Calculations on Be2Zn3CdSeS3Te2 [P1] with PBEsol yield a static dielectric constant of 10.3.
Calculations on cesium aluminum fluoride (Cs$_{2}$AlF$_{5}$) [P4/mmm, tetragonal] with PBEsol yield a static dielectric constant of 6.2.
Calculations on Cs$_{2}$CdGeS$_{4}$ [I$\bar{4}$, tetragonal] with PBEsol yield a static dielectric constant of 10.5.
Calculations on strontium zirconium oxide (SrZrO$_{3}$) [R$\bar{3}$, rhombohedral] with r2SCAN yield a static dielectric constant of 13.5. Measurements on SrZrO3 (orthorhombic perovskite, Pnma) find a static permittivity of 32 (300 K, parallel-plate capacitance).